| compound | space group | case | experimental value | method | volume [Å³/atom] |
|---|---|---|---|---|---|
| auricupride (AuCu3) | - | +2% uniaxial strain along [001] | unstrained AuCu3 (Pm-3m): volume 13.08 Å³/atom (diffraction) | CHGNet 0.3.0 (machine-learned potential) | 13.5 |
| B2 LuIr | - | -0.5% biaxial strain in the (001) plane | unstrained LuIr (Pm-3m): volume 18.46 Å³/atom (diffraction) | PET-OMat-S (machine-learned potential) | 18.8 |
| tetragonal Pb2HfSnO6 | P4/mmm | - | - | PBE | 14.2 |
| tetragonal Si5C | I-4m2 | -1% uniaxial strain along [001] | - | GFN1-xTB (tight binding) | 17.8 |
| monoclinic Sc2InGaAl2N6 | C2 | C2 order with 43% unlike pairs | - | PET-OMat-S (machine-learned potential) | 10.5 |
| orthorhombic YSc4InN6 | Amm2 | +2.4% biaxial strain in the (001) plane | - | PBEsol | 14.2 |
| HfSSe | P2/m | +0.5% uniaxial strain along [001] | - | rev-vdW-DF2 | 23.7 |
| SrPbZrTiO6 | Pmm2 | +1.5% uniaxial strain along [001] | - | PET-MAD-S 1.6 (machine-learned potential) | 13.6 |
| orthorhombic AgGaOS | Pmm2 | -1.2% biaxial strain in the (010) plane | - | PET-MAD-S 1.6 (machine-learned potential) | 17.0 |
| HfTiNbN3 | Imm2 | - | - | PBEsol | 10.4 |
| tetragonal Be3MgO4 | I-42m | -0.5% biaxial strain in the (100) plane | - | MACE-MPA-0 (machine-learned potential) | 8.1 |
| orthorhombic GeSi5 | Pmma | -1.6% uniaxial strain along [010] | - | PET-MAD-S 1.6 (machine-learned potential) | 20.4 |